Ti2ZrHfO8 (No. 6), -1% biaxial strain parallel to (001) by revPBE => calculated minimum vertical band gap 2.139 eV
NaSb2NbO6 (No. 99), 2 GPa by optB86b-vdW => calculated minimum vertical band gap 1.220 eV
HfSn3O8 (No. 148) by DFT-PBEsol => calculated minimum vertical band gap 1.724 eV
CdZn4Se5 (I-4m2) by PW91 => calculated minimum vertical band gap 0.875 eV [experiment: Cd0.2Zn0.8Se (alloy, zincblende, F-43m): band gap = 2.37 eV (film, 300 K, spectroscopic ellipsometry)]
wurtzite GaP (No. 186) by WC => calculated minimum vertical band gap 1.285 eV [experiment: GaP (P63mc): band gap = 2.19 eV (nanostructure, film, 10 K, photoluminescence excitation)]
ZrCdO3 (No. 161), +1% biaxial strain in (10-10), no Poisson relaxation by DFT-PBEsol => calculated minimum vertical band gap 2.478 eV
Li3AlH6 (R-3), +1% uniaxial strain along [0001] by HSE06@PBE => calculated minimum vertical band gap 4.900 eV
LuLaO3 (No. 11), +2.4% biaxial strain parallel to (100) by HSE06@PBE => calculated minimum vertical band gap 5.822 eV [experiment: LuLaO3 (Pnma): optical gap = 5.6 eV (at an unstated temperature, on a single crystal)]
cubic SnCsI3 (No. 221), -1.6% biaxial strain parallel to (111) by B3PW91 => calculated minimum vertical band gap 1.063 eV
Al2GaScN4 (No. 99), -3% uniaxial strain parallel to [100] by GW (G0W0@PBE) => calculated minimum vertical band gap 1.713 eV
TlScS2 (P63/mmc), -1% biaxial strain in the (0001) plane by GW (G0W0@PBEsol) => calculated minimum vertical band gap 2.894 eV
Ge5Si (Imm2), -2% uniaxial strain along [100] by HSE06@PBE => calculated minimum vertical band gap 1.117 eV
SnHf3O8 (No. 38) by DFT (r2SCAN) => calculated minimum vertical band gap 3.408 eV
Zn5SSe4 (No. 160) by DFT-PBE => calculated minimum vertical band gap 1.407 eV [experiment: ZnS0.2Se0.8 (P63mc): band gap = 2.84 eV (nanostructure, UV-vis absorption edge)]
SnSSe (P-3m1) by PBE0@PBE => calculated minimum vertical band gap 2.440 eV
θ-Al2O3 (C2/m) by HSE06+D3(BJ) => calculated minimum vertical band gap 6.563 eV [experiment: Al2O3 (α, R-3c): band gap = 8.8 eV (direct)]
GaIn3Se4 (No. 121), +0.75% uniaxial strain parallel to [001] by DFT (r2SCAN) => calculated minimum vertical band gap 0.201 eV
Mo2W2S3Se5 (No. 156), +1.5% biaxial strain parallel to (0001) by HSE06@PBE => calculated minimum vertical band gap 1.443 eV
beta-Si3N4 (P63/m), +3.6% uniaxial strain along [1-100], other dimensions held by DFT-PBEsol => calculated minimum vertical band gap 4.271 eV [experiment: unstrained Si3N4 (γ, spinel, Fd-3m): band gap = 5.05 eV (direct)]
Zr2Pb3Se7 (No. 139) by r²SCAN+SOC => calculated minimum vertical band gap 0.371 eV
cubic HgF2, 10 GPa by PBE0@PBE => calculated minimum vertical band gap 3.739 eV
CrO3 (Ama2), -2.4% biaxial strain in the (001) plane by hybrid DFT (HSE06) => calculated minimum vertical band gap 3.364 eV [experiment: unstrained CrO3 (Ama2): optical gap = 2.0 eV (crystalline)]
Mg4SeTe3 (Pmm2) by DFT-PBEsol => calculated minimum vertical band gap 2.003 eV
NbScPb2O6 (No. 123) by PBE0 => calculated minimum vertical band gap 3.132 eV [experiment: NbScPb2O6 (alloy, Pm-3m): band gap = 3.2 eV (optical absorption edge)]
Mo2Se3Te (No. 156), +2.4% uniaxial strain parallel to [11-20] by hybrid DFT (HSE06) => calculated minimum vertical band gap 1.411 eV [experiment: Mo2Se3Te (alloy, P63/mmc): optical gap = 1.42 eV (1 layer, photoluminescence peak)]
2H-InCuO2, +1.6% biaxial strain parallel to (11-20) by DFT-PBE (remark: doubtful: the gap is so narrow that the bands may be crossed or inverted) => calculated minimum vertical band gap 0.458 eV
Sn5GeSi10 (No. 3), +1% biaxial strain parallel to (100) by hybrid DFT (HSE06) => calculated minimum vertical band gap 0.415 eV
BiF3 (No. 225) by PW91 => calculated minimum vertical band gap 4.316 eV
anatase TiO2, initial symmetry C2/c by revPBE => calculated minimum vertical band gap 2.541 eV [experiment: smallest direct gap = 3.5 eV (anatase)]
Zn3CdSn2O8 (Pm), -3.6% uniaxial strain along [001] by DFT-PBEsol => calculated minimum vertical band gap 0.777 eV
ZrHfO4 (No. 88) by DFT (r2SCAN) => calculated minimum vertical band gap 4.773 eV
MgZn3O4 (P3m1), +1% biaxial strain in the (0001) plane by GW (G0W0@PBE) => calculated minimum vertical band gap 2.367 eV [experiment: MgZn3O4 (alloy, P63mc): band gap = 3.83 eV (film, optical absorption)]